First-principles data

| compound | space group | system | method | volume [Å³ per atom] | experiment |
|---|---|---|---|---|---|
| TaRuFe2 | P4/mmm | - | PBEsol | 12.9 | - |
| hexagonal CdCu₆In | P-6m2 | - | PET-OMat-S (machine-learned potential) | 14.1 | - |
| cubic manganese metal (Mn) | Im-3m | pressurized to 10 GPa | WC | 10.2 | Mn (I-43m) at ambient pressure: volume 12.20 Å³/atom (diffraction) |
| tetragonal CdNi₂Sc₃ | P4/mmm | - | MS1 | 17.7 | - |